Simulation summary

triclinic NaC$_{9}$H$_{7}$O$_{7}$ (space group P$\bar{1}$)
functional: r2SCAN+D3(BJ)
average volume per atom: 10 Å³/atom
observed: volume = 10.08 Å³/atom (296 K, diffraction)

tetragonal GdScGa (space group I4/mmm)
functional: GGA-PBEsol
DOS within ~0.2 eV of E$_{F}$: 1.004 states/eV per atom
spin polarisation near the Fermi level: 18.61 %
largest atomic spin magnetic moment: 6.902 μ_B

In4B2N4AsP (space group Cm)
functional: PET-OMat-S (machine-learned potential)
remark: without LO-TO splitting
highest phonon wavenumber at q = 0 (without LO–TO splitting): 908 cm-1

cubic Mg$_{2}$Cu (space group Fm$\bar{3}$m)
functional: vdW-DF2
ΔH$_{f}$: -0.1 eV atom⁻¹
observed: Mg2Cu (Fddd): formation enthalpy = -29.41 kJ/mol, or -0.1016 eV/atom (calorimetry)

Ba2NiPtSe6 (space group P-3m1)
functional: r²SCAN
remark: doubtful: it includes the strain energy of another functional's geometry
ΔH$_{f}$: -1.0 eV atom⁻¹

trigonal ZrPt$_{2}$Se$_{3}$Te$_{3}$ (space group P31m), with the lattice vectors of TiPt$_{2}$Se$_{3}$Te$_{3}$
functional: rev-vdW-DF2
DOS within ~0.2 eV of E$_{F}$: 0.232 states/eV per atom

Ge2Sn3C3 (space group Pm), +1.5% uniaxial strain along [100], other dimensions held
functional: TASK
DOS within ~0.2 eV of E$_{F}$: 0.033 states/eV per atom

cubic Li$_{4}$HF$_{3}$ (space group Pm$\bar{3}$m), +0.75% [111] uniaxial strain
functional: r²SCAN
remark: doubtful: the differences between the cells may be largely numerical noise or rounding
hole conductivity effective mass (directional harmonic mean): 2.101 m₀